First-principles data

double perovskite tricalcium tungstate; r2SCAN+D3; volume: 12.7 Å³/atom; vs observed: volume 12.91 Å³/atom (diffraction)
NiPS3 (nickel hexathiohypodiphosphate) (space group #12); optB86b-vdW; volume: 18.1 Å³/atom
KYbSiS4 (space group P21); DFT (r2SCAN); volume: 24.7 Å³/atom; vs observed: volume 24.10 Å³/atom (298 K, diffraction)
rutile magnesium difluoride; DFT (r2SCAN); volume: 10.8 Å³/atom; vs observed: volume 10.87 Å³/atom (diffraction)
CuLa3GeSe7 (space group #173); PBE0; volume: 25.8 Å³/atom; vs observed: volume 25.46 Å³/atom (diffraction)
wurtzite zinc monoxide; revPBE; volume: 12.6 Å³/atom; vs observed: volume 11.90 Å³/atom (298 K, diffraction)
Tl2TeI6 (space group P21/c); DFT (PBEsol); volume: 39.0 Å³/atom; vs observed: volume 40.12 Å³/atom (diffraction)
Na2In2GeS6 (space group Cc); r2SCAN+D3; volume: 24.9 Å³/atom; vs observed: volume 25.07 Å³/atom (293 K, diffraction)